crystal  space group  functional  result  observed
NiPdF₄  P2₁/c  r²SCAN  largest atomic moment 1.70 μB; magnetisation 0.00 T; lead of parallel spins over the best other order -41 meV per magnetic atom  -
SrLuCuSe₃  Cmcm  DD-r2SCANH with spin-orbit coupling  calculated band gap 2.2 eV  -
Na₂FeIO₆  R3̄  r²SCAN  density 4.90 g/cm³; energy above competing phases 18 meV/atom; cohesive energy 3.72 eV/atom  -
Mg₃SnTaN₅  C2/m  HSE06  calculated least direct gap 2.50 eV  -
ThTa2N4  Pmm2  r²SCAN  largest atomic moment 0.17 μB; magnetisation 0.00 T; lead of parallel spins over the best other order -16 meV per magnetic atom  -
Li₃MnTaO₅  P1̄  r2SCAN+U  density 5.68 g/cm³  -
Ni₂MnCl₆  P3̄1m  r2SCAN+rVV10  volume 21 Å³/atom  -
Cu3(PO4)2  P-1  r²SCAN  largest atomic moment 0.70 μB; magnetisation 0.00 T; lead of parallel spins over the best other order -16 meV per magnetic atom  ordered moment 0.68 μB (for Cu)
TiPoI8  C2  r2SCAN+rVV10  formation energy -0.5 eV/atom  -
Cs₂GeSi  C2  r²SCAN  net magnetic moment 0.0 μB/atom  -
delta-titanium(II) hydride  Fm3̄m  r²SCAN  volume 7 Å³/atom  volume 7.42 Å³/atom (diffraction)
Cs₃NiO₂(O₂)₂  P1̄  r2SCAN+U  density 3.91 g/cm³; energy above competing phases 20 meV/atom  -
Cs₂V₅O₁₃  I4mm  HSE06  calculated band gap 2.5 eV  -
EuPd2AuP  P4/nmm  r²SCAN  bulk modulus 109 GPa  -
CaPt(CN)₂  Cmcm  r²SCAN  net magnetic moment 0.0 μB/atom  -
1144-type KCaFe₄As₄  -  r²SCAN  net magnetic moment 0.0 μB/atom  -